First-principles data

Compound & Space group & Theory & Remark & Result & experimental value \\
\hline
orthorhombic Gd$_{3}$NbO$_{7}$ & #63 & r²SCAN & the magnetic order is undecided & site magnetic moment (max.) 6.87 Bohr magnetons; saturation magnetisation μ_0M_s 0.00 T; energy of the lowest non-ferromagnetic order relative to the ferromagnetic state -3 meV per magnetic atom & - \\
CaCuF5 & C2/c & r²SCAN & - & site magnetic moment (max.) 1.19 Bohr magnetons; saturation magnetisation μ_0M_s 0.00 T; energy of the lowest non-ferromagnetic order relative to the ferromagnetic state -104 meV per magnetic atom & - \\
trigonal Ca$_{7}$Mg$_{4}$NiO$_{12}$ & #156 & PBE0 & the magnetic order is undecided & site magnetic moment (max.) 1.73 Bohr magnetons; saturation magnetisation μ_0M_s 0.08 T; energy of the lowest non-ferromagnetic order relative to the ferromagnetic state 0.0 meV per magnetic atom & - \\
orthorhombic CoNiZr$_{2}$ & #38 & r²SCAN & - & site magnetic moment (max.) 0.89 Bohr magnetons; saturation magnetisation μ_0M_s 0.00 T; abs(P(E$_{F}$)) 0.00 %; energy of the lowest non-ferromagnetic order relative to the ferromagnetic state -9 meV per magnetic atom & - \\
MnPt2Al4 & R-3m & r²SCAN & - & site magnetic moment (max.) 3.66 Bohr magnetons; saturation magnetisation μ_0M_s 0.00 T; abs(P(E$_{F}$)) 0.00 %; energy of the lowest non-ferromagnetic order relative to the ferromagnetic state -21 meV per magnetic atom & - \\
tetragonal Nb$_{7}$O$_{32}$RuSi$_{8}$ & #121 & PBEsol & - & site magnetic moment (max.) 2.64 Bohr magnetons; saturation magnetisation μ_0M_s 0.02 T; abs(P(E$_{F}$)) 100 %; energy of the lowest non-ferromagnetic order relative to the ferromagnetic state -7 meV per magnetic atom & - \\
Mg8NiAl15O32 & R-3m & r²SCAN & - & site magnetic moment (max.) 2.00 Bohr magnetons; saturation magnetisation μ_0M_s 0.07 T & - \\
tetragonal AuIn$_{7}$Se$_{16}$Te$_{4}$ & #82 & r2SCAN+rVV10 & - & site magnetic moment (max.) 0.28 Bohr magnetons; saturation magnetisation μ_0M_s 0.00 T; energy of the lowest non-ferromagnetic order relative to the ferromagnetic state -19 meV per magnetic atom & - \\
Sr7Ti6Ir2NbO24 & P1 & r²SCAN & the magnetic order is undecided & site magnetic moment (max.) 0.45 Bohr magnetons; saturation magnetisation μ_0M_s 0.02 T; energy of the lowest non-ferromagnetic order relative to the ferromagnetic state 0.0 meV per magnetic atom & - \\
monoclinic MnPSe$_{3}$ & #12 & r2SCAN+rVV10 & - & site magnetic moment (max.) 4.38 Bohr magnetons; saturation magnetisation μ_0M_s 0.00 T; energy of the lowest non-ferromagnetic order relative to the ferromagnetic state -47 meV per magnetic atom & MnPSe3 (layered rhombohedral, R-3): ordered moment 4.666 μB (powder, for Mn, 15 K, neutron magnetic PDF) \\
monoclinic CuO$_{3}$Ti & #14 & r²SCAN & the magnetic order is undecided & site magnetic moment (max.) 0.66 Bohr magnetons; saturation magnetisation μ_0M_s 0.22 T; energy of the lowest non-ferromagnetic order relative to the ferromagnetic state 0.0 meV per magnetic atom & - \\
rhombohedral Ca$_{6}$Co$_{3}$O$_{12}$Rh & #148 & r2SCAN+U & - & site magnetic moment (max.) 2.48 Bohr magnetons; saturation magnetisation μ_0M_s 0.18 T & - \\
Zr2FeSi2 & C2/m & r²SCAN & - & site magnetic moment (max.) 1.89 Bohr magnetons; saturation magnetisation μ_0M_s 0.00 T; abs(P(E$_{F}$)) 0.00 %; energy of the lowest non-ferromagnetic order relative to the ferromagnetic state -72 meV per magnetic atom & - \\
triclinic Mn$_{8}$O$_{48}$SiTe$_{8}$Y$_{7}$ & #1 & r2SCAN+U & the magnetic order is undecided & site magnetic moment (max.) 4.19 Bohr magnetons; saturation magnetisation μ_0M_s 0.12 T; energy of the lowest non-ferromagnetic order relative to the ferromagnetic state 0.0 meV per magnetic atom & - \\
monoclinic BCrF$_{5}$ & #15 & r2SCAN+U & the magnetic order is undecided & site magnetic moment (max.) 3.10 Bohr magnetons; saturation magnetisation μ_0M_s 0.49 T; energy of the lowest non-ferromagnetic order relative to the ferromagnetic state 0.0 meV per magnetic atom & - \\
tetragonal GeNiO$_{4}$Zn & #91 & r2SCAN+U & - & site magnetic moment (max.) 1.68 Bohr magnetons; saturation magnetisation μ_0M_s 0.00 T; energy of the lowest non-ferromagnetic order relative to the ferromagnetic state -3 meV per magnetic atom & - \\